First-principles data

crystal, space group, case, method, remark, result, observed
"F(ads) on bare Pt(111), atomic adsorption", -, areal density of adsorbates: 0.94 nm⁻², rev-vdW-DF2, -, shortest bond from adsorbate F to surface Pt 1.97 Å, -
polar orthorhombic hafnium oxide, Pca21, "V_O-V_Hf complex, charge -3, spin 1/2, on the O site with 3 Hf at a mean 2.10 Å, about C1 symmetry, nucleus: O with 4 Hf at 2.11 to 2.30 Å, 2.22 Å from the atom with the most spin", HSE06, the electron may be partly the host's own, isotropic ¹⁷O hyperfine coupling a -22.1 MHz; axial ¹⁷O hyperfine coupling b (A∥ = a + 2b) -5.46 MHz; quadrupole coupling eQVzz/h of ¹⁷O -1.18 MHz; field-gradient asymmetry η 0.84; net spin on the atom (in its Voronoi cell) 0.086 electrons; net s spin on the atom (in its PAW sphere) 0.002 electrons, -
the gas-phase dissociation CF3CF=CH2⁺ → CF3CCH2⁺ + F, -, "parent molecule: 2,3,3,3-tetrafluoropropene", ωB97M-V//ωB97X-D3(BJ), not checked against measurements, dissociation energy at 0 K 3.80 eV, -
amorphous In-Ga-Zn oxide (In:Ga:Zn = 5:1:3), -, "O atom (bonded to 2 In and 1 Ga at 1.91 to 2.15 Å), defect-free, quenched sample 3", HSE06 on r2SCAN geometries, such values missed their lab check; a learned potential made the glass, quadrupole coupling C_Q of ¹⁷O 5.63 MHz, -
CH3CH2CH3 on Si-terminated Mo3Si(110), -, -, optB88-vdW//rev-vdW-DF2, the same calculation in rev-vdW-DF2 missed its lab check on binding energies, harmonic free energy of adsorption at 10 Pa (200 °C) 0.65 eV; harmonic free energy of adsorption at 10 Pa (300 °C) 0.87 eV; harmonic free energy of adsorption at 10 Pa (400 °C) 1.08 eV, -
the (10-11) twin boundary in WC-type TaN, -, -, PBEsol+SOC + Landauer transport, "the same calculation in r2SCAN missed its lab check on pure metals' clean boundaries; sensitive to the cell, as the crystal has few channels; may not be converged", specific resistance 118 fΩ m²; mean electron reflection probability 66.1 %; Landauer conductance per area 0.005593 ×10¹⁵ S/m², -
β-ZrF4(100) with one added ZrF4 unit, -, "reaction Zr* + 4 F* + Ga(NMe2)3(g) → ZrF3(NMe2)(g) + GaF(NMe2)2(g) at the added Zr atom (originally bonded to 6 F), 1.54 nm^2 surface supercell", HSE06-D3(BJ)//r2SCAN+rVV10, r2SCAN+rVV10 missed its lab check on which materials etch, overall reaction energy per atom removed 2.01 eV, -
"Hf0.5Zr0.5O2 with the monoclinic P21/c structure, Y acceptors on 6.25% of the cation sublattice, O-site vacancies (1.56%) providing charge compensation", -, "lattice-matched to the polar phase's (001) plane under +3% biaxial strain, own minimum-energy orientation, cation disorder from a single Hf15Zr15Y2O63 SQS", HSE06 on r2SCAN+rVV10 geometries, not checked against measurements, computed band gap (counting any defect levels) 5.27 eV, -
the reaction Ir(CH3C(O)CC(CH3)O)(acac)* → Ir(acac)* + CH3C(O)CC(CH3)O* on Ir(111), -, acac: acetylacetonate, harmonic transition-state theory on optB88-vdW//rev-vdW-DF2, the same calculation in rev-vdW-DF2 missed its lab check on barriers, "log10 of the forward rate constant in s⁻¹ (200 °C) 4.7; log10 of the forward rate constant in s⁻¹ (300 °C) 6.5; log10 of the forward rate constant in s⁻¹ (400 °C) 7.7; log10 of the backward rate constant in s⁻¹ (300 °C, per site at unit coverages) 6.7", -
reaction NiCp2* → Ni(cyclo[CCHCHCHCH])(Cp)* + H* on Ni(111), -, -, optB88-vdW//rev-vdW-DF2, this method puts whole depositions too far uphill, reaction energy (each species adsorbed separately) -1.82 eV, -
isolated Rh adatom on Rh(111) with 0.25 ML of Pd substituted into the surface layer, -, -, PBEsol, functionals disagree on its spin; the added element's arrangement is assumed, distance to the nearest Rh atom (at its lowest site) 2.44 Å; height above the clean surface's outermost atom (at its lowest site) 1.73 Å; Bader charge (at its lowest site) 0.02 e; magnitude of its Hirshfeld spin moment (at its lowest site) 0.00 μB, -
niobium nitride (NbN), P-6m2, "vacancy-mediated ruthenium diffusion, replacing nitrogen, with a nitrogen-site vacancy as its partner", r2SCAN, -, Bader charge of Ru (at the transition state) -1.23 e; magnetic moment of Ru (at the transition state) 0.04 μB; relaxation volume (at the transition state) 17.0 Å³; shortest Ru-Nb distance (at the transition state) 2.28 Å; shortest Ru-N distance (at the transition state) 2.30 Å, -
"amorphous multicomponent oxide with In, Ga and Zn cations in a mole ratio of 1:3:6", -, "O atom (bonded to 1 In, 2 Ga and 1 Zn at 1.81 to 2.32 Å), pristine, quenched model 2", LAK on r2SCAN geometries, such values missed their lab check; a learned potential made the glass, quadrupole coupling C_Q of ¹⁷O -4.03 MHz, -
a-InGaZnO4 functionalized with OH at 6.9 groups/nm², -, "Cl atom (bonded to Ta, and to In of the surface) of intact adsorbed TaCl5, adsorbed at an areal density of 0.86/nm²", HSE06 ΔSCF on r2SCAN+rVV10 geometries, "not checked against measurements; one small patch, and a learned potential made the glass; the surface is metastable, as it has a lower form; at best metastable, as a reacted form is lower; a bond of the surface opens", "core-level Cl 2p3/2 binding-energy shift (relative to Cl bonded to Ta in gaseous TaCl5, 2.27 Å from its heavy neighbour) -2.52 eV", -
C3H4N2 binding to [Fe(C3H4N2)(H2O)5]³⁺ in water (giving [Fe(C3H4N2)2(H2O)4]³⁺ + H2O), -, "ligand, in any protonation state: pyrazole", PBE0-D3(BJ)/SMD//B3LYP-D4 with no outer waters, the same calculation in ωB97M-V/SMD missed its lab check; the method's mean absolute error on like measurements is 8.8 log units, log10 of the binding constant at 25 °C 3.8, -
α-AlF3(11-20), -, "reaction Al(hfac)2* + F* + Hhfac(g) → Al(hfac)3* + HF(g) at a top Al atom (originally bonded to 5 F), 1.39 nm^2 surface supercell", r2SCAN+rVV10, not checked against measurements; a state may be metastable, reaction energy of the ligand's uptake 1.01 eV, -
gaseous TaOBr2, -, name: dibromooxotantalum, ωB97M-V//ωB97X-D3(BJ), -, Ta 5d share of the orbital emptied by vertical ionization 69 %; Ta 6s share of the orbital emptied by vertical ionization 26 %; root-mean-square radius of the orbital emptied by vertical ionization 1.4 Å, -
TaPd2, Immm, -, RPBE, -, lattice constant a 2.9252 Å; lattice constant b 3.8842 Å; lattice constant c 8.5674 Å, "a = 2.896, b = 3.79, c = 8.397 Å (diffraction, on the paper's own axes)"
bare Cu(111) slab, -, "reaction RuCp2 → C10H9Ru* + H* (by C-H scission; RuCp2 = bis(cyclopentadienyl)ruthenium) at a full inhibitor layer of pyridine (bound by pyridine → C5H4N* + ½ H2; 4.7 per nm²), simulation cell cross-section 1.48 nm²", r2SCAN+rVV10, "not checked against measurements; from a constrained structure, not a true saddle; the inhibitors move aside, over an unknown barrier", "transition-state energy (relative to the separated reactants) 4.08 eV; activation barrier (from the adsorbed state) 4.68 eV; shift of the transition-state energy by the inhibitor (inhibited less uninhibited surface, each at its best site) 3.85 eV", -
NH3 adlayer on the Ni/Si-terminated NiSi(111) surface, -, cell cross-section 1.16 nm^2, rev-vdW-DF2, -, work function (0.9 per nm²) 3.96 eV; mean Bader charge per adsorbate (0.9 per nm²) 0.00 e, -
V_O + H near the interface of a-HfO2 on a-InGaZnO4, -, 5.7 Å from interface 1 on the amorphous HfO2 side, r2SCAN, one site in one model; one charge is only metastable; the passivant doesn't stay bonded at the defect; includes a wider rearrangement of the stack; the same calculation in HSE06 missed its lab check, transition level above valence band of amorphous InGaZnO4 (+3/+1) 2.60 eV, -
NbH on Si-terminated NbSi2(10-12), -, -, rev-vdW-DF2, this method missed its lab check; the surface itself rearranges, formation energy (against Nb(s) and H2(g)) -0.07 eV, -
amorphous indium zinc oxide with an atomic In:Zn ratio of 1:3, -, "Zn atom (bonded to 4 O; 2.85 Å from the defect) at interstitial H (charge -1; as H on metal; nearest metals Zn at 1.6 Å, Zn at 1.9 Å, In at 2.7 Å, Zn at 2.9 Å and Zn at 2.9 Å)", LAK on r2SCAN geometries, such values missed their lab check; a learned potential made the glass; usually not the lowest form at this charge; includes a lasting rearrangement of the glass, quadrupole coupling C_Q of ⁶⁷Zn 25.3 MHz, -
star-C4 adsorbed on Al/Ir-terminated IrAl(110), -, star-C4: three bare carbon atoms around a fourth, RPBE//rev-vdW-DF2, the same calculation in rev-vdW-DF2 missed its lab check, formation energy (against CH4(g) and H2(g)) 10.38 eV, -
dissociation of adsorbed H2O into adsorbed OH and H on O-precovered Ru(0001) (11.8 O atoms per nm²), -, cell cross-section 1.02 nm^2, rev-vdW-DF2, "this method missed its lab check on clean surfaces' barriers; the layer rearranges into a higher form than its reference, and a lower one may exist", activation barrier from the adsorbed reactant 1.29 eV, -
F_O defect in a-In-Ga-Zn-O with a cation ratio of In:Ga:Zn = 1:1:4, -, "O site originally coordinated by Ga (1.86 Å), Zn (2.06 Å) and In (2.09 Å)", HISS, a learned potential made the glass; not checked against measurements; one site in one model; may include the glass's own relaxation; includes a lasting rearrangement of the glass, transition level below conduction band (+1/-1) -0.66 eV, -
an isolated pair of neutral K and Ca atoms, -, "lowest electronic state found, head-on collision, by centre-of-mass energy", scalar-relativistic CCSD(T), not checked against measurements, distance of closest approach (at 1 eV) 2.863 Å; distance of closest approach (at 3 eV) 2.285 Å; distance of closest approach (at 10 eV) 1.741 Å; distance of closest approach (at 30 eV) 1.366 Å; distance of closest approach (at 100 eV) 0.987 Å; distance of closest approach (at 300 eV) 0.728 Å, -
single gas-phase pair of neutral Li and Ge atoms, -, "pair energy minus the sum of the isolated-atom energies, lowest state found", scalar-relativistic MP2, not checked against measurements, interaction energy (0.7 Å apart) 79.05 eV; interaction energy (0.8 Å apart) 48.76 eV; interaction energy (0.9 Å apart) 31.36 eV; interaction energy (1 Å apart) 20.97 eV; interaction energy (1.1 Å apart) 14.44 eV; interaction energy (1.2 Å apart) 10.13 eV, -
an isolated pair of neutral Al and Pb atoms, -, "lowest electronic state found, spin-unrestricted", scalar-relativistic r2SCAN, -, net number of unpaired spins (1.2 Å apart) 1; net number of unpaired spins (1.3 Å apart) 1; net number of unpaired spins (1.4 Å apart) 1; net number of unpaired spins (1.5 Å apart) 1; net number of unpaired spins (1.6 Å apart) 1; net number of unpaired spins (1.8 Å apart) 1, -
ligand substitution in aqueous medium ([WO2(OH)2(H2O)2] + C6H6O3 ⇄ [WO2(C6H5O3)(OH)(H2O)] + 2 H2O), -, "ligand, in any protonation state: maltolate", PBE0-D3(BJ)/SMD//B3LYP-D4 with no outer waters, "not checked against measurements, and ωB97M-V/SMD's mean absolute error on binding constants is 8.1 log units", log10 of the equilibrium constant at 25 °C 7.9, -
"dissociative (e,2e) reaction of gas-phase MoCl2I leading to neutral MoClI and the Cl⁺ ion", -, -, r2SCAN-D4//ωB97X-D3(BJ), not checked against measurements, thermochemical threshold energy at 0 K 17.03 eV, -
the aqueous equilibrium [Zn(C2H5O7P2)(H2O)4]⁻ ⇌ [Zn(C2H4O7P2)(H2O)3]²⁻ + H2O + H⁺, -, "ligand, in any protonation state: 1-hydroxyethane-1,1-diphosphonate", ωB97M-V/SMD//B3LYP-D4 with no outer waters and a literature proton hydration energy, this method missed its lab check; the method's mean absolute error on like measurements is 4.1 log units, pKa at 25 °C 9.2; standard Gibbs energy of reaction at 25 °C 52.3 kJ/mol, -